At the optB86b-vdW level, a (110)-oriented surface of BaPbSO6 (F-43m) (5.9 Å film) (remark: doubtful: it includes the strain energy of another functional's geometry) shows a γ_surf of 0.32 J/m^2.

At the optB88-vdW level, an isolated sheet of 3R-TaS2 (R3m) (1 layer) shows a N(E) within ~0.2 eV of EF of 0.775 states/eV per atom.

According to LDA, Hf2Zr4Ni3Pt3Ge6 (P-4m2) (remark: doubtful: it includes the strain energy of another functional's geometry) has a formation energy referenced to the P-4m2 phases of Zr2NiPtGe2 and Hf2NiPtGe2 of 0.028 meV atom⁻¹.

According to r2SCAN, Zn substituting for Ga in CuGaSe2 (P3m1) (1 in 9) has a N(E) within ~0.4 eV of EF of 0.149 states/eV per atom.

At the r2SCAN+rVV10 level, neutral nitrogen at an interstitial site (N_{i}) in Cu2As (P4/nmm) (24-atom cell, Cu-rich) (remark: doubtful: it includes the strain energy of another functional's geometry) shows an E_f of 2.47 eV.

According to PBE, Zn substituting for Ga in a sheet of InGa2Al3Te6 (1 in 6) has a length of lattice vector a of 7.248 Å, a thickness between the outermost atoms of 5.161 Å, a mean dopant–neighbour distance over the 4 closest atoms of 2.621 Å and a relative variation of the area per atom of 0.852 %.

At the r2SCAN level, a neutral S vacancy (site 3 of 3) in Zr2Sn2S5Se3 (Cm) (24-atom cell) shows an average displacement of first-nearest-neighbor atoms away from the defect site of 0.257 Å and a maximum atomic displacement in the host lattice of 0.508 Å.

According to LDA, orthorhombic NiGe (Pnma) has a length of lattice vector a of 5.273 Å, a cell parameter along the b axis of 3.408 Å, a c of 5.693 Å, a density ρ of 8.528 g/cm^3, a mean nearest-neighbour (NN) spacing of 2.302 Å and a minimum nearest-neighbour distance of 2.302 Å. When it is measured, a = 5.4, b = 3.45, c = 5.85 Å (powder, X-ray diffraction, on the paper's own axes).